Simulation summary

At the HISS level, tetragonal Ti<sub>3</sub>Cu<sub>4</sub> in I4/mmm (uniaxially strained by +1% along [001]) shows a mean density of states in a window of roughly ±0.2 eV centred on E<sub>F</sub> of 0.305 states/eV per atom, a spin polarization P close to the Fermi level of 4.67 %, a maximum spin magnetic moment on a single atom of 0.703 Bohr magnetons, a strain energy of 0.601 meV/atom and a σ (uniaxial, tension positive) of 1.403 GPa. In experiments on unstrained Ti3Cu4 (I4/mmm), the ordered moment is 0.17 μB (single crystal, for Ti, 5 K, single-crystal neutron diffraction).

At the HSE level, Cs2AuCdI in P4/nmm (at 2 GPa) shows a mean density of states in a window of roughly ±0.2 eV centred on E<sub>F</sub> of 0.244 states/eV per atom.